Calculations on SrWO4 in No. 141 with r2SCAN yield a formation enthalpy of -2.84 eV atom⁻¹. Experiment gives SrWO4 (I41/a) a formation enthalpy of -393 kcal/mol (298 K). Calculations on Cu6SnGe in Pmm2 with PBEsol (remark: doubtful: it includes the strain energy of another functional's geometry) yield a formation enthalpy of 0.00 eV atom⁻¹. With LDA, we obtain for AlSc2N3 in No. 71 a formation enthalpy of -2.24 eV atom⁻¹. Calculations on LiAl2 in No. 225 with WC yield a formation enthalpy of 0.24 eV atom⁻¹. Calculations on Ag4MnSeO6 in No. 15 with PBE+U yield a formation enthalpy of -0.84 eV atom⁻¹. Calculations on jadeite (NaAlSi2O6) in C2/c with LDA (remark: doubtful: it includes the strain energy of another functional's geometry) yield a formation enthalpy of -3.14 eV atom⁻¹. In experiments on NaAlSi2O6 (C2/c), the formation enthalpy is -3030.9 kJ/mol (jadeite, 298 K). Calculations on Fe2CuPt3Ni2 in No. 47 with PET-OMat-S (machine-learned potential) (remark: not the ground state) yield a formation enthalpy of -0.15 eV atom⁻¹. Calculations on MnS2 in Fd-3m with PBEsol yield a formation enthalpy of -0.58 eV atom⁻¹. Experimentally, MnS2 (Pa-3) has a formation enthalpy of -223.9 kJ/mol, or -0.7735 eV/atom (298 K). Calculations on Ba2ZrSnO6 in No. 123 with WC (remark: doubtful: it includes the strain energy of another functional's geometry) yield a formation enthalpy of -2.83 eV atom⁻¹. Calculations on ZrCuSi2 in No. 129 with PBE yield a formation enthalpy of -0.54 eV atom⁻¹. With PET-MAD-S 1.6 (machine-learned potential), we obtain for Tl2Ga2Se3Te in P3m1 (remark: doubtful: it includes the strain energy of another functional's geometry) a formation enthalpy of -0.39 eV atom⁻¹. Calculations on InAgO in No. 67 with PBEsol yield a formation enthalpy of -0.33 eV atom⁻¹. With LDA, we obtain for Ta2WN3 in P-62m (remark: doubtful: it includes the strain energy of another functional's geometry) a formation enthalpy of -1.30 eV atom⁻¹. With WC, we obtain for NbP in P-6m2 a formation enthalpy of -1.09 eV atom⁻¹. With LDA, we obtain for WSiC2 in No. 156 (remark: doubtful: it includes the strain energy of another functional's geometry) a formation enthalpy of 0.23 eV atom⁻¹. With PET-OMat-S (machine-learned potential), we obtain for ordered Ti0.5Zr0.5S2 in No. 187 (remark: doubtful: it includes the strain energy of another functional's geometry) a formation enthalpy of -1.21 eV atom⁻¹. With PBEsol, we obtain for RuGe in P63/mmc a formation enthalpy of 0.27 eV atom⁻¹. With PET-OMat-S (machine-learned potential), we obtain for TaTi3Si4 in No. 47 a formation enthalpy of -0.46 eV atom⁻¹. With r2SCAN, we obtain for ordered Ti0.5Zr0.5O2 in No. 65 a formation enthalpy of -3.51 eV atom⁻¹. Measurements on ZrTiO4 (alloy, Pbcn) find a formation enthalpy of -2024 kJ/mol, or -3.496 eV/atom (298.15 K, oxide-melt solution calorimetry). Calculations on LiZn5O3F5 in No. 160 with SevenNet-0 (machine-learned potential) yield a formation enthalpy of -1.96 eV atom⁻¹. With r2SCAN, we obtain for ScZnTlC2 in P-4m2 (remark: doubtful: it includes the strain energy of another functional's geometry) a formation enthalpy of 0.62 eV atom⁻¹. Calculations on Sc2PbHfO6 in No. 123 with PBE yield a formation enthalpy of -2.47 eV atom⁻¹. Calculations on Ca2AuGaO4 in No. 123 with RPBE yield a formation enthalpy of -1.60 eV atom⁻¹. With PBEsol, we obtain for Co3Ir2Si10 in No. 12 a formation enthalpy of -0.55 eV atom⁻¹. Calculations on ScTaZnAs in No. 59 with PBEsol yield a formation enthalpy of -0.34 eV atom⁻¹. With SevenNet-0 (machine-learned potential), we obtain for TaWCN in No. 160 a formation enthalpy of -0.36 eV atom⁻¹. With LAK, we obtain for rutile HfO2 in P42/mnm (remark: doubtful: it includes the strain energy of another functional's geometry) a formation enthalpy of -3.94 eV atom⁻¹. When HfO2 (monoclinic, P21/c) is measured, the formation enthalpy is -1113 kJ/mol (298 K). With r2SCAN, we obtain for RbCoPBr in No. 9 (remark: doubtful: it includes the strain energy of another functional's geometry) a formation enthalpy of -0.69 eV atom⁻¹. With PET-OMAD-S (machine-learned potential), we obtain for BAl7N8 in No. 156 a formation enthalpy of -1.35 eV atom⁻¹. With LDA, we obtain for Cd7S6Se in No. 160 a formation enthalpy of -0.65 eV atom⁻¹. Calculations on Ni2InSb in No. 4 with PET-OMat-S (machine-learned potential) (remark: doubtful: it relaxed to a cell whose proportions differ from the given one's by over 8%) yield a formation enthalpy of -0.02 eV atom⁻¹. Calculations on Ga3NPAs in No. 8 with PBE (remark: doubtful: it includes the strain energy of another functional's geometry) yield a formation enthalpy of -0.22 eV atom⁻¹.